At the r2SCAN level, RuAl$_{2}$ (P$\bar{3}$m1, trigonal) (remark: doubtful) shows an average Fermi velocity of 5.593 10⁵ m/s.
According to PBEsol, MgZnSe$_{2}$ (R3m, rhombohedral) has a Hill shear modulus of 19.94 GPa, a Young's modulus (Voigt–Reuss–Hill average) of 53.41 GPa, an elastic tensor component C$_{11}$ of 87.79 GPa and an elastic tensor component C$_{12}$ of 40.85 GPa.
According to PBEsol, ZnGeN$_{2}$ (010) (P2$_{1}$/c, monoclinic) (t$_{film}$ = 9.6 Å) has an E$_{vac}$ − E$_{CBM}$ of 4.42 eV.
According to PET-OMAD-S (machine-learned potential), CdI2-type MgI$_{2}$ (P$\bar{3}$m1, trigonal) (remark: doubtful: it includes the strain energy of another functional's geometry) has a ΔE$_{f}$ of -1.23 eV/atom. In the lab, it shows a formation enthalpy of -364.1 kJ/mol (quoted from a thermochemical compilation).